Calculated properties

- monoclinic CrCl3: r2SCAN+rVV10 (remark: the magnetic order is undecided) magnetic moment 0.75 μB per atom; vs experimental value: CrCl3 (rhombohedral low-temperature phase, R-3): saturation moment per atom = 0.75 μB (in a saturating field, 2 K, magnetization)
- (S4)(BBr4)2 in C2/m, #12: r2SCAN+D4 volume 29.4 Å³ per atom